DFT results

| Formula | Space group | Case | Functional | Heat of formation [eV atom⁻¹] | measured |
|---|---|---|---|---|---|
| Pd9HfLa2 | P4/mmm, tetragonal | - | DFT-r2SCAN | -0.84 | - |
| Sn3Ti5 | P6_3/mcm, hexagonal | - | r²SCAN+rVV10 | -0.42 | - |
| PbTi3N2 | P63/mmc | - | DFT-r2SCAN | -1.30 | - |
| wurtzite CdO | P6_3mc, hexagonal | - | DFT-r2SCAN | -1.18 | CdO (monteponite, Fm-3m): formation enthalpy = -61.7 kcal/mol (298 K) |
| ZnPdZr6 | I4/mmm, tetragonal | - | DFT-r2SCAN | -0.24 | - |
| Mo3Nb4Ti | Pmmm, orthorhombic | - | DFT-r2SCAN | -0.09 | - |
| BaLaMgRuO6 | F-43m | - | DFT-r2SCAN | -2.63 | - |
| ordered AlAs0.5P0.5 | P-4m2, tetragonal | - | DFT-r2SCAN | -0.68 | - |
| beta-Li2SO4 | P2_1/c, monoclinic | - | DFT-HSE06 | -1.99 | formation enthalpy = -343.33 kcal/mol (β) |
| zinc-blende BP | F-43m | - | DFT-r2SCAN | -0.48 | formation enthalpy = -27.6 kcal/mol (cubic, 298 K) |
| RuMn3 | Cmcm, orthorhombic | - | DFT-r2SCAN | -0.13 | - |
| AgCuIn2Se4 | I-4 | - | r²SCAN+rVV10 | -0.51 | - |
| HgPb2Sb2 | R-3m | - | vdW-DF3-opt2 | 0.08 | - |
| Sc5Li3Te8 | R-3m, rhombohedral | - | r²SCAN+rVV10 | -1.37 | - |
| AlMoB MAB phase | - | - | DFT-r2SCAN | -0.48 | formation enthalpy = -132 kJ/mol (layered orthorhombic AlMoB, ceramic, 298 K, thermal analysis and calorimetry with literature data for MoB and Al) |
| dolomite-type BaSnB2O6 | - | - | DFT-HSE06 | -2.48 | - |
| AlS | P63/mmc | - | optB86b-vdW | -0.95 | - |
| ordered In0.75Ga0.25P | P-43m, cubic | - | r²SCAN+rVV10 | -0.37 | - |
| AgSrAs | P6_3/mmc, hexagonal | - | DFT-r2SCAN | -0.93 | - |
| ilmenite KSbO3 | - | - | rev-vdW-DF2 | -1.71 | - |
| W4Hf9Se | P6_3/mmc, hexagonal | - | DFT-r2SCAN | -0.27 | - |
| CsCl-type HgMn | - | - | revTPSS | 0.16 | formation enthalpy = -1 kcal/mol |
| B3 ZnO | - | - | DFT-r2SCAN | -1.63 | ZnO (P63mc): formation enthalpy = -348.28 kJ/mol (298.15 K) |
| RuY3Ge2 | Pnma, orthorhombic | - | DFT-r2SCAN | -0.81 | - |
| Cr2MnO8 | P-1, triclinic | - | r²SCAN+U | -1.59 | - |
| CeLi2P2 | P-3m1, trigonal | - | r²SCAN+rVV10 | -1.13 | - |
| Ru2SiB2 | I4/mmm, tetragonal | - | DFT-r2SCAN | -0.46 | - |
| Hf4InN3 | R3m, rhombohedral | - | DFT-r2SCAN | -1.50 | - |
| thiospinel Cr2CuS4 | - | - | DFT-r2SCAN | -0.89 | - |
| Cd17Ba2 | R-3m, rhombohedral | - | DFT-r2SCAN | -0.21 | - |
| Ta3LuO9 | P2_1, monoclinic | spin-unpolarized | DFT-r2SCAN | -3.29 | - |
| CsO3 | P2_1/c, monoclinic | - | r²SCAN+U | -0.79 | - |